| Compound | Space group | System | Method | Remark | Result | measured |
|---|---|---|---|---|---|---|
| titanium orthosilicate | P$\bar{3}$m1, #164 | external pressure of 6 GPa | PBE | - | mean electron effective mass 1.25 electron masses | - |
| MoWN2 | P-6m2 | - | PET-OMat-S (machine-learned potential) | - | volume 10 Å³ per atom | - |
| Au$_{2}$Bi | Fd$\bar{3}$m, #227 | - | LDA | - | density of states within about 0.2 eV of the Fermi level 0.227 states/eV per atom | - |
| ordered AlP$_{0.5}$As$_{0.5}$ | R3m, #160 | +1.2% biaxial strain parallel to (0001) | PBE | - | calculated band gap 1.5 eV | - |
| InGaSSe | P-3m1 | - | PBE+D3(BJ) | without LO-TO splitting | highest zone-center phonon frequency 307 cm⁻¹ | - |
| Li2BiSbO6 | P4/m | on the lattice of Li2TaSbO6 | PBE | - | mean electron effective mass 0.24 electron masses | - |
| Al4N3P | P-6m2 | - | GW (G0W0@PBE) | - | calculated smallest direct gap 2.621 eV | - |
| TaVO$_{5}$ | C2/m, #12 | - | PBE | - | volume 13 Å³ per atom | TaVO5 (Pnma): volume 16.19 Å³/atom (diffraction) |